First-principles data

| Compound | Space group | System | Theory | Remark | Result | measured |
|---|---|---|---|---|---|---|
| tetragonal WMoSn | I4/mmm, tetragonal | - | HSE06 hybrid DFT | - | density of states within about 0.2 eV of the Fermi energy 0.224 states/eV per atom; G_VRH 107.9 GPa; VRH-averaged elastic modulus E 269.9 GPa; c11 356.7 GPa; c12 88.07 GPa; c13 108.2 GPa | - |
| monoclinic Al₅P₂AsBi₂ | C2, monoclinic | - | DFT (PBEsol) | doubtful | static k value 14 | - |
| hexagonal Pd₆Ge₂Si | P6̄2m, hexagonal | - | MACE-MPA-0 (machine-learned potential) | - | K_0 160 GPa | - |
| rhombohedral TiTa₃Zr₂N₆ | R32, rhombohedral | - | DFT (PBEsol) | - | theoretical bandgap energy 0.0 eV | - |
| LaPtGaN | P4/nmm | - | HSE06 hybrid DFT | - | density of states within about 0.2 eV of the Fermi energy 0.237 states/eV per atom | - |
| trigonal ordered FrMg₀.₅Zn₀.₅I₃ | P3̄m1, trigonal | - | PET-MAD-S 1.6+D3(BJ) (machine-learned potential) | - | E_f -1.5 eV/atom | - |
| orthorhombic ordered Zn₀.₂Cd₀.₈Se₀.₂Te₀.₈ | Imm2, orthorhombic | - | DFT (PBEsol) | - | m_h* (harmonic average over directions) 0.145 m_0; G_VRH 15.57 GPa; VRH-averaged elastic modulus E 41.86 GPa; Poisson's ratio ν_H in the Hill approximation 0.344; longitudinal wave velocity of the polycrystalline aggregate 3.359 km s⁻¹ | - |
| orthorhombic CoPt | Pmma, orthorhombic | - | MACE-MPA-0 (machine-learned potential) | not the ground state | atomic volume 13 Å³ per atom | CoPt (P4/mmm): volume = 13.34 Å³/atom (diffraction) |
| monoclinic ordered HgMo₀.₅W₀.₅O₄ | C2, monoclinic | - | r2SCAN+D3(BJ) | - | average electron effective mass 0.81 m_0 | - |
| orthorhombic MgGaPO | Pca2₁, orthorhombic | - | r2SCAN meta-GGA | - | E_f -1.5 eV/atom | - |
| BaSrCd2Zn2 | P-3m1 | on the lattice of BaSrAg2Zn2 | r2SCAN meta-GGA | doubtful | density of states within about 0.2 eV of the Fermi energy 0.772 states/eV per atom | - |
| orthorhombic AgCu₂PS₄ | Pmn2₁, orthorhombic | uniaxial [010] strain of +0.8% | DFT (PBEsol) | - | strain energy 0.280 meV per atom; uniaxial stress (tension positive) 0.633 GPa | - |